Computed values

Q: What does DFT (r2SCAN) give for trigonal Hf$_{11}$Mn$_{2}$Os$_{8}$Ir$_{3}$ (P$\bar{3}$m1)?
A: The largest atomic moment is 4.07 μB, the magnetisation is 0.14 T, the size of the spin polarisation at Fermi level is 21 % and the lead of parallel spins over the best other order is 28 meV per magnetic atom.

Task: estimate the r2SCAN+U+rVV10 result for triclinic Ti$_{4}$Ge$_{7}$TcF$_{32}$ (P1) (remark: the magnetic order is undecided).
Answer: largest atomic moment 3.57 μB, magnetisation 0.10 T and lead of parallel spins over the best other order -1 meV per magnetic atom

Task: estimate the r2SCAN+U result for Ba8Y4CuW3O24 (I4/mmm).
Answer: largest atomic moment 0.71 μB, magnetisation 0.00 T and lead of parallel spins over the best other order -8 meV per magnetic atom

Task: estimate the DFT (r2SCAN) result for monoclinic Co$_{2}$Sn$_{3}$ (C2/c).
Answer: largest atomic moment 0.64 μB, magnetisation 0.00 T, size of the spin polarisation at Fermi level 0.00 % and lead of parallel spins over the best other order -9 meV per magnetic atom

Task: estimate the DFT (r2SCAN) result for orthorhombic Pd$_{2}$AlO$_{6}$ (Cmmm).
Answer: largest atomic moment 0.15 μB, magnetisation 0.12 T, size of the spin polarisation at Fermi level 57 % and lead of parallel spins over the best other order 8 meV per magnetic atom

Q: What does DFT (r2SCAN) give for rhombohedral Tl$_{4}$MnRu$_{3}$O$_{14}$ (R$\bar{3}$m)?
A: The largest atomic moment is 2.65 μB, the magnetisation is 0.13 T and the lead of parallel spins over the best other order is -23 meV per magnetic atom.

Q: What does DFT (r2SCAN) give for VCrSnSb (P3m1)?
A: The largest atomic moment is 3.34 μB, the magnetisation is 0.00 T, the size of the spin polarisation at Fermi level is 0.00 % and the lead of parallel spins over the best other order is -59 meV per magnetic atom.

Q: What does DFT (r2SCAN) give for Sc4CoSb4 (P-43m)?
A: The largest atomic moment is 1.17 μB, the magnetisation is 0.00 T, the size of the spin polarisation at Fermi level is 0.00 % and the lead of parallel spins over the best other order is -4 meV per magnetic atom.

Q: What does DFT (r2SCAN) give for monoclinic Fe$_{3}$Pt$_{2}$Al (P2/m) (remark: the magnetic order is undecided)?
A: The largest atomic moment is 3.19 μB, the magnetisation is 1.31 T, the size of the spin polarisation at Fermi level is 45 % and the lead of parallel spins over the best other order is 2 meV per magnetic atom.

Task: estimate the DFT (r2SCAN) result for tetragonal KMnTe$_{2}$ (I$\bar{4}$m2).
Answer: largest atomic moment 4.15 μB, magnetisation 0.35 T, size of the spin polarisation at Fermi level 100 % and lead of parallel spins over the best other order 33 meV per magnetic atom

Q: What does DFT (r2SCAN) give for Ta2Fe3Co4Pd9 (P4/mmm) (remark: the magnetic order is undecided)?
A: The largest atomic moment is 3.07 μB, the magnetisation is 0.61 T, the size of the spin polarisation at Fermi level is 52 % and the lead of parallel spins over the best other order is 4 meV per magnetic atom.

Q: What does DFT (r2SCAN) give for cubic FeOsIrGe (F$\bar{4}$3m)?
A: The largest atomic moment is 3.32 μB, the magnetisation is 0.94 T, the size of the spin polarisation at Fermi level is 58 % and the lead of parallel spins over the best other order is 48 meV per magnetic atom.

Task: estimate the r2SCAN+rVV10 result for orthorhombic Al$_{2}$VS$_{4}$ (Pnma).
Answer: largest atomic moment 2.37 μB, magnetisation 0.00 T and lead of parallel spins over the best other order -14 meV per magnetic atom

Q: What does DFT (r2SCAN) give for triclinic K$_{3}$Fe$_{2}$Co$_{10}$As$_{36}$ (P1) (remark: the magnetic order is undecided)?
A: The largest atomic moment is 0.12 μB, the magnetisation is 0.01 T, the size of the spin polarisation at Fermi level is 52 % and the lead of parallel spins over the best other order is 1 meV per magnetic atom.

Q: What does DFT (r2SCAN) give for tetragonal MnSi$_{2}$ (I4/mmm)?
A: The largest atomic moment is 1.43 μB, the magnetisation is 0.00 T, the size of the spin polarisation at Fermi level is 0.00 % and the lead of parallel spins over the best other order is -19 meV per magnetic atom.

Q: What does DFT (r2SCAN) give for monoclinic Mn$_{4}$ScN$_{5}$ (C2/m)?
A: The largest atomic moment is 3.28 μB, the magnetisation is 0.00 T, the size of the spin polarisation at Fermi level is 0.00 % and the lead of parallel spins over the best other order is -76 meV per magnetic atom.

Task: estimate the DFT (r2SCAN) result for orthorhombic CoTe$_{2}$ (Pbcn).
Answer: largest atomic moment 1.12 μB, magnetisation 0.17 T, size of the spin polarisation at Fermi level 95 % and lead of parallel spins over the best other order 59 meV per magnetic atom

Q: What does DFT (PBEsol) give for monoclinic Sc$_{4}$TaC$_{4}$ (C2/m) (remark: the magnetic order is undecided)?
A: The largest atomic moment is 0.06 μB, the magnetisation is 0.08 T and the size of the spin polarisation at Fermi level is 50 %.

Q: What does r2SCANh give for Y7Cu16TaO32 (C2) (remark: the magnetic order is undecided)?
A: The largest atomic moment is 0.67 μB, the magnetisation is 0.00 T and the lead of parallel spins over the best other order is -1 meV per magnetic atom.

Task: estimate the DFT (r2SCAN) result for Co2GaGe (Fm-3m).
Answer: largest atomic moment 0.83 μB, magnetisation 0.36 T, size of the spin polarisation at Fermi level 27 % and lead of parallel spins over the best other order 50 meV per magnetic atom

Task: estimate the DFT (r2SCAN) result for orthorhombic Fe$_{2}$Ga$_{5}$N$_{7}$ (Imm2).
Answer: largest atomic moment 3.47 μB, magnetisation 0.00 T and lead of parallel spins over the best other order -296 meV per magnetic atom

Task: estimate the DFT (r2SCAN) result for trigonal Nb$_{8}$Fe$_{13}$Si$_{3}$ (P$\bar{3}$m1).
Answer: largest atomic moment 2.55 μB, magnetisation 0.00 T, size of the spin polarisation at Fermi level 0.00 % and lead of parallel spins over the best other order -19 meV per magnetic atom

Experiment gives EuAl4 (I4/mmm) a saturation moment per atom of 1.4 μB (tetragonal BaAl4-type, single crystal, 1.8 K, magnetisation isotherms up to 7 T).
Q: What does DFT (r2SCAN) give for tetragonal EuAl$_{4}$ (I4/mmm) (remark: the magnetic order is undecided)?
A: The largest atomic moment is 6.85 μB, the magnetisation is 0.78 T, the size of the spin polarisation at Fermi level is 20 % and the lead of parallel spins over the best other order is 7 meV per magnetic atom.

Q: What does DFT (r2SCAN) give for rhombohedral Co$_{3}$Al$_{4}$ (R$\bar{3}$m) (remark: the magnetic order is undecided)?
A: The largest atomic moment is 0.51 μB, the magnetisation is 0.00 T, the size of the spin polarisation at Fermi level is 0.00 % and the lead of parallel spins over the best other order is -1 meV per magnetic atom.